Simulation summary

Crystal  Space group  Case  Functional  Atomic volume [Å^3/atom]  experiment
PbS  P6_3mc, #186  -  rev-vdW-DF2  29  PbS (Fm-3m): volume = 25.98 Å³/atom (200 K, diffraction)
TlSe-type InGaSe2  I4/mcm  +2.4% biaxial strain in the (001) plane  optPBE-vdW  28  -
HfZrB4  P6/mmm, #191  (10-10) biaxial strain, ε = -2%  HISS  10  -
PdPt3Se8  R-3, #148  (0001) biaxial strain, ε = +0.8%  PBEsol  19  -